Simulation summary

We ran r²SCAN on Cs₃VO₄ (cesium vanadium oxide) [Imm2] and found that its formation energy from the elements is -2.35 eV/atom.
When M'-LuTaO₄ [P2/c] ((010) plane strained biaxially by -1.5%) is calculated with PET-MAD-S 1.6+D3(BJ) (machine-learned potential), the strain-induced change in total energy is 6.153 meV per atom and the half-trace of the in-plane stress tensor (compression negative) is -5.747 GPa.
We ran r²SCAN on InAlO3 [R3c] (-3% biaxial strain in the (10-10) plane) and found that its ε(0) is 13.3.
We ran HSE on ZnSnAsP [I2₁2₁2₁] (uniaxially strained by +2.4% along [100]) and found that its calculated energy gap is 1.08 eV.
When ZnSe [P63/mmc] is calculated with HSE, the calculated energy gap is 1.05 eV. Measurements on ZnSe (F-43m) find a band gap of 2.58 eV (298 K).
When Sn₂H₂Cl₄ [P2₁/c] (pressure: 1 GPa) is calculated with rev-vdW-DF2, the calculated energy gap is 3.12 eV.
When Cd₂HgSe₃ (cadmium mercury selenide) [P3m1] is calculated with GGA-PBEsol, the G_VRH is 14.75 GPa, the modulus of elasticity (Hill average) is 40.44 GPa, the C11 is 76.78 GPa, the C12 is 42.31 GPa, the C13 is 37.30 GPa and the C33 is 80.47 GPa.
When Zr₄C₂NO [R3̄m] is calculated with SevenNet-l3i5 (machine-learned potential), the volume is 12.9 A^3/atom.
When Hg2Mg3Te5 [R3m] is calculated with GGA-PBEsol, the volume is 33.9 A^3/atom.
When FePtF₆ (iron platinum fluoride) [R3̄] is calculated with SCAN, the calculated energy gap is 0.00 eV.
We ran HSE on SrCu₃Ge₄O₁₂ [Im3̄] (remark: doubtful: it includes the strain energy of another functional's geometry) and found that its formation energy from the elements is -1.57 eV/atom.
We ran r²SCAN on Cu₂HgPbS₂Te₂ [Fmm2] and found that its volume is 26.5 A^3/atom.
We ran EAM (force field) on Fe₂Ni₇ intermetallic [P6̄2m] ((101̄0) plane strained biaxially by +2.4%) and found that its volume is 11.3 A^3/atom.
When ZrSn₂PtSe₈ (zirconium tin platinum selenide) [P2/m] is calculated with r2SCAN+rVV10 (remark: doubtful: it includes the strain energy of another functional's geometry), the formation energy from the elements is -0.68 eV/atom.
When wilkmanite (Ni₃Se₄) [C2/m] is calculated with HSE, the calculated energy gap is 0.00 eV. In experiments on it, the band gap is 0 eV (metallic, no gap).
When W₂SnS₆ (tungsten tin sulfide) [P3m1] ((0001) plane strained biaxially by -2%) is calculated with rSCAN (remark: doubtful: the gap is so narrow that the bands may be crossed or inverted), the calculated energy gap is 0.05 eV.
When Ca2Ge4Se3S3 [P2/m] (on the lattice of Ca2Sn4Se3S3) is calculated with LDA, the harmonic average of the effective mass of holes over crystal directions is 0.283 mₑ.
When S [R3̄] (pressure: 1.5 GPa) is calculated with r2SCAN+D3(BJ), the calculated energy gap is 2.08 eV. In the lab, S (orthorhombic, Fddd) at ambient pressure shows a band gap of 2.6 eV.
We ran r2SCAN-L on Co₇Al₂ intermetallic [P3̄m1] (ferromagnetic configuration) and found that its magnetization M is 1.12 μB/atom.
We ran PET-OMat-S (machine-learned potential) on Co₂CrGaO₆ (cobalt chromium gallium oxide) [R3] and found that its bulk modulus K is 198 GPa.
When Hf₂Pt₂Co₂ZnGa [P4̄m2] is calculated with LDA, the magnetization M is 0.16 μB/atom.
When PbSnZn₂Te₄ (lead tin zinc telluride) [C2/m] is calculated with HSE (remark: doubtful: it includes the strain energy of another functional's geometry), the formation energy from the elements is -0.29 eV/atom.
When AlIn2N2P [Imm2] is calculated with SevenNet-l3i5 (machine-learned potential), the θD from the mean sound velocity is 348.1 K.
When B₄NP₂Sb [Pmm2] is calculated with PET-MAD-S 1.6 (machine-learned potential), the formation energy from the elements is 0.06 eV/atom.
When rhombohedral ErOF is calculated with DD-r2SCANH, the calculated energy gap is 6.96 eV.
When MoAu₅ intermetallic [P6̄2m] ((0001) plane strained biaxially by -1%) is calculated with GGA-PBEsol, the electronic DOS in a window of about ±0.2 eV centered on the Fermi energy is 0.469 states/eV per atom, the spin polarisation in the vicinity of the Fermi level is 13.75 %, the highest spin moment of any atom is 0.708 μB, the strain-induced change in total energy is 3.562 meV per atom and the half-trace of the in-plane stress tensor (compression negative) is -3.677 GPa.
When CrTi3C2N2 [P3m1] (on the lattice of CrMo3C2N2) is calculated with WC, the calculated energy gap is 0.00 eV.
We ran LDA on RbAgC₂ (rubidium silver carbide) [P4₂/mmc] and found that its volume is 24.2 A^3/atom.
We ran HSE on LiZnCdGaSe4 [I-4] (+0.75% biaxial strain in the (110) plane) and found that its calculated Eg (direct) is 2.478 eV, its harmonic average of the effective mass of holes over crystal directions is 0.431 mₑ, its strain-induced change in total energy is 0.712 meV per atom and its half-trace of the in-plane stress tensor (compression negative) is 0.611 GPa.
When Cu₂HgAl₂S₅ (copper mercury aluminum sulfide) [Cm] (Cm ordered phase, 53% dissimilar pairs) is calculated with MACE-MPA-0 (machine-learned potential), the volume is 20.7 A^3/atom.
We ran PBEsol+DMFT on Sr₂CoB₂O₆ [C2/m] ((001) plane strained biaxially by -1.5%) and found that its largest persistent d-electron local moment in the paramagnet is 2.863 μB and its max. instantaneous d moment is 2.889 μB.
We ran HSE on Si₉C₇ [P3m1] (in the Ge₉C₇ lattice) and found that its calculated energy gap is 0.00 eV.